rhombohedral Ho6 Ni13 Si3 [R-3m]; DFT-r2SCAN; average volume per atom 14.8 Å³/atom
BaSr2Mg6N6 [P-31m]; r²SCAN+rVV10; average volume per atom 14.7 Å³/atom
orthorhombic PoO₂ (polonium dioxide) [Pbca]; DFT-r2SCAN; average volume per atom 14.8 Å³/atom [experimental value: PoO2 (Fm-3m): volume 14.93 Å³/atom (diffraction)]
Lu3RhZn2N [Fd-3m]; DFT-PBEsol; average volume per atom 16.4 Å³/atom
triclinic Cr1 Mn11 N1 P23 [P1]; DFT-r2SCAN; average volume per atom 13.6 Å³/atom
rhombohedral In1 Rb1 Se4 Y2 [R-3m]; r²SCAN+rVV10; average volume per atom 29.1 Å³/atom
CsGaS₂-mC16 [C2/c]; r²SCAN+rVV10; average volume per atom 30.1 Å³/atom [experimental value: volume 30.83 Å³/atom (diffraction)]
cubic Bi3 Li3 O12 Te2 [Ia-3d]; DFT-r2SCAN; average volume per atom 12.4 Å³/atom
tetragonal Ag2 Ga6 Ti3 Zn1 [P4/mmm]; r²SCAN+rVV10; average volume per atom 15.4 Å³/atom
orthorhombic MnWO₄ (manganese tungstate) [Cmcm]; r²SCAN+U; average volume per atom 14.3 Å³/atom [experimental value: MnWO4 (P2/c): volume 11.58 Å³/atom (diffraction)]
monoclinic As28 Sr24 Te27 [Pm]; r²SCAN+rVV10; average volume per atom 32.3 Å³/atom
TiV(PO4)3 [R-3]; r²SCAN+U+rVV10; average volume per atom 12.7 Å³/atom
tetragonal Ag1 In1 S4 Zn2 [I-42m]; DFT-r2SCAN; average volume per atom 21.9 Å³/atom
cubic Al4 F24 In1 K4 Na4 Tl3 [P-43m]; r²SCAN+rVV10; average volume per atom 13.5 Å³/atom
monoclinic As7 Cu4 O24 Te1 [C2]; DFT-r2SCAN; average volume per atom 10.3 Å³/atom
La₄Ga₂O₉ cuspidine; DFT-r2SCAN; average volume per atom 16.3 Å³/atom [experimental value: volume 16.34 Å³/atom (diffraction)]
tetragonal Gd₂Ge₂O₇ (gadolinium pyrogermanate) [P4₁2₁2]; BEEF-vdW; average volume per atom 14.1 Å³/atom [experimental value: Gd2Ge2O7 (P1): volume 13.02 Å³/atom (diffraction)]
pyrochlore-type lead titanate; DFT-HSE06; average volume per atom 13.3 Å³/atom [experimental value: PbTiO3 (P4mm): volume 12.68 Å³/atom (298 K, diffraction)]
cubic C32 Si31 Ti1 [P-43m]; r²SCAN+rVV10; average volume per atom 10.4 Å³/atom
monoclinic N4 Ni1 O6 [Pc]; r²SCAN+U+rVV10; average volume per atom 13.2 Å³/atom
tetragonal Ni8 Pt1 [I4/mmm]; DFT-r2SCAN; average volume per atom 11.1 Å³/atom
orthorhombic Ca1 Co1 La2 [Pnma]; DFT-r2SCAN; average volume per atom 31.0 Å³/atom
trigonal Ca1 Hf1 Li2 Mg2 N4 [P-3m1]; r²SCAN+rVV10; average volume per atom 11.3 Å³/atom
orthorhombic Cu1 I1 O4 Te2 [Pca2₁]; r²SCAN+rVV10; average volume per atom 18.5 Å³/atom
rhombohedral TeF₆ (tellurium hexafluoride) [R-3]; r²SCAN+rVV10; average volume per atom 13.7 Å³/atom
monoclinic Ge11 Hf2 O30 Pb2 [C2/m]; r²SCAN+rVV10; average volume per atom 10.2 Å³/atom
Mg7Zn8AlOF31 [Cm]; r²SCAN+rVV10; average volume per atom 11.0 Å³/atom
Tm2O2Se [P-3m1]; DFT-r2SCAN; average volume per atom 16.3 Å³/atom
triclinic S9 V5 [P-1]; DFT-r2SCAN; average volume per atom 17.9 Å³/atom
tetragonal Mn1 O2 Zn1 [I-42d]; DFT-HSE06; average volume per atom 12.6 Å³/atom
cubic F12 Li3 Na3 Nb2 [Ia-3d]; DFT-r2SCAN; average volume per atom 12.4 Å³/atom
orthorhombic As2 Mg1 Zn1 [P2₁2₁2₁]; DFT-r2SCAN; average volume per atom 20.8 Å³/atom